At the r²SCAN level, orthorhombic CaAuIn in #62 (at a pressure of 2 GPa) shows a volume per atom of 23 A^3/atom. Measurements on CaAuIn (Pnma) at ambient pressure find a volume of 23.72 Å³/atom (diffraction).
According to r²SCAN, monoclinic HfTi2Se6 in #12 ((001) biaxial strain, ε = -1.6%) has a volume per atom of 24 A^3/atom.
At the GGA-PBEsol level, tetragonal Ta2MnCuPt12 in #139 ((001) biaxial strain, ε = +1%) shows a volume per atom of 15 A^3/atom.
At the r²SCAN level, MgSnZnSe3 in P3m1 shows a volume per atom of 22 A^3/atom.
At the CHGNet 0.3.0 (machine-learned potential) level, monoclinic Ag2SiS3 in #14 (uniaxial strain ∥ [010]: +1%) shows a volume per atom of 22 A^3/atom.
At the PBEsol+D3 level, Sr in Im-3m shows a volume per atom of 51 A^3/atom. Experiment gives Sr (Fm-3m) a volume of 56.32 Å³/atom (diffraction).
According to SevenNet-l3i5 (machine-learned potential), trigonal RuCoNiAl3 in #164 (ordered, space group P-3m1, 0% unlike pairs) has a volume per atom of 12 A^3/atom.
According to optPBE-vdW, rhombohedral CdCN2 in #166 has a volume per atom of 14 A^3/atom. Experiment gives it a volume of 13.10 Å³/atom (diffraction).